First-principles data

Formula & Space group & Functional & Result & lab value \\
\hline
L12-ordered Au$_{3}$Ag & - & EAM (force field) & G$_{VRH}$ 32.22 GPa; VRH Young's modulus 90.43 GPa; elastic modulus C$_{11}$ 179.2 GPa; elastic modulus C$_{12}$ 144.5 GPa; elastic modulus C$_{44}$ 48.72 GPa; isotropic Poisson ratio (VRH) 0.403 & - \\
wurtzite cadmium(II) selenide & P6$_{3}$mc, #186 & DFT-PBE & G$_{VRH}$ 14.91 GPa; VRH Young's modulus 40.32 GPa; elastic modulus C$_{11}$ 66.55 GPa; elastic modulus C$_{12}$ 37.95 GPa; elastic modulus C$_{13}$ 31.18 GPa & shear modulus = 15.3 GPa, Young's modulus = 41 GPa (polycrystal, 298 K), C11 = 74 GPa (hexagonal, class 6mm), C12 = 45.2 GPa (single crystal, 298 K), C13 = 39.3 GPa (at room temperature, on a single crystal) \\